Q: What does HSE06 give for Ca₇Sb₃O₂ [I4/mmm, tetragonal]?
A: The bulk modulus is 49 GPa.

Task: estimate the PBEsol result for 2H-CuAlO₂ [P6₃/mmc, hexagonal] (uniaxially strained by +2.4% along [112̄0], zero transverse strain) (remark: doubtful).
Answer: hole mass (harmonic mean over directions) 6.110 m_e
In the lab, unstrained CuAlO2 (delafossite 3R, R-3m) shows a hole mass of 0.6 m_e (single crystal, in the basal plane, 300 K, ARPES).

Q: What does r2SCAN give for CrFePt₂ [C2/m, monoclinic] (remark: doubtful: it includes the strain energy of another functional's geometry)?
A: The energy relative to the Pmm2 order is 4.746 meV/atom.

Task: estimate the RPA@r2SCAN result for InSnCu₂ [P6̄m2, hexagonal].
Answer: energy relative to the P-3m1 order with 50% unlike pairs -3.770 meV/atom

Task: estimate the HSE06+D3 result for HfTiSnS6 [R3].
Answer: theoretical band gap 1.3 eV

Task: estimate the HSE06 result for high-pressure orthorhombic FeP₄.
Answer: mean electron effective mass 0.63 electron masses

Q: What does B1WC give for Pb₃S₂Te [P3̄m1, trigonal] (P3m1-ordered, unlike-pair fraction 33%) (remark: doubtful: it includes the strain energy of another functional's geometry)?
A: The energy relative to the P-3m1 order with 33% unlike pairs is 0.492 meV/atom.

Task: estimate the r2SCAN result for In₂Se₅ [Cc, monoclinic] (-2% uniaxial deformation along [100]).
Answer: theoretical smallest direct gap 1.611 eV

Task: estimate the PBEsol result for In₄GaBN₆ [P3, trigonal] (remark: doubtful: the gap is so narrow that the bands may be inverted).
Answer: hole mass (harmonic mean over directions) 0.153 m_e

Q: What does MS-PBEl give for PbSn₃TeSe₃ [Amm2, orthorhombic] (remark: doubtful: it includes the strain energy of another functional's geometry)?
A: The formation energy is -0.3 eV per atom.

Q: What does PET-OMAD-S (machine-learned potential) give for V₅Ta₃ [P4/mmm, tetragonal] (remark: without LO-TO splitting)?
A: The highest zone-center phonon frequency is 255 cm⁻¹.

Task: estimate the OFR2 result for TaIrNi₂ [P4/mmm, tetragonal].
Answer: volume 13 Å³ per atom

Q: What does HISS give for KHCl₂ [R3̄m, rhombohedral]?
A: The bulk modulus is 12 GPa.

Q: What does r2SCAN+D3(BJ) give for ordered Hf₀.₅Ti₀.₅S₁.₅Se₀.₅ [Pm, monoclinic] (biaxially strained by +1% in the (100) plane)?
A: The energy relative to the unstrained cell is 2.040 meV/atom and the mean in-plane stress, positive in tension is 1.672 GPa.

Q: What does HSEsol give for Cu2CdGeS3Se [Cm]?
A: The theoretical band gap is 1.5 eV.

Task: estimate the r2SCAN result for rutile WO2 [P42/mnm] (at 1.5 GPa).
Answer: lattice constant a 4.972 Å, lattice constant c 2.681 Å, density 10.81 g/cm³, mean distance to the nearest neighbour 1.966 Å, shortest distance from O to its first shell of neighbours 1.966 Å and longest distance from O to its first shell of neighbours 2.049 Å
Experimentally, WO2 (monoclinic, P21/c) at ambient pressure has a density of 10.8 g/cm³ (298 K).

Q: What does PBEsol give for Mg3Se2Te [P3m1]?
A: The volume is 28 Å³ per atom.

Q: What does MACE-MPA-0 (machine-learned potential) give for ordered HfSn₀.₅Ge₀.₅O₄ [Cmmm, orthorhombic] (fixed Hf₂TiGeO₈ cell)?
A: The shear modulus (Hill average) is 99.11 GPa, the Young's modulus (Hill average) is 259.3 GPa, the Poisson's ratio (Hill average) is 0.308, the longitudinal speed of sound in a polycrystal is 6.616 km/s, the transverse speed of sound in a polycrystal is 3.483 km/s and the elastic Debye temperature is 514.4 K.

Task: estimate the r2SCAN+D3(BJ) result for CF3I [Cmce].
Answer: volume 20 Å³ per atom

Task: estimate the PBEsol result for Ga3Al3N4As2 [P3m1].
Answer: volume 14 Å³ per atom

Task: estimate the GAM result for CeCo₃B₂ [P6/mmm, hexagonal] (biaxially strained by +3% in the (0001) plane).
Answer: volume 11 Å³ per atom
As measured, unstrained CeCo3B2 (P6/mmm) has a volume of 11.23 Å³/atom (diffraction).

Q: What does HSE06 give for BaPbCoGe2 [I4mm]?
A: The lowest optical phonon at the zone centre (negative if imaginary) is 63.85 cm⁻¹.

Task: estimate the r2SCAN result for CrIr3 [P63/mmc] (+1.5% uniaxial strain along [0001]).
Answer: density of states within about 0.2 eV of the Fermi level 0.703 states/eV per atom, spin polarisation near the Fermi level 37.98 % and largest spin moment on one atom 2.081 μB

Task: estimate the SevenNet-l3i5 (machine-learned potential) result for BaIn₂B₂O₇ [Cmcm, orthorhombic].
Answer: formation energy -2.2 eV per atom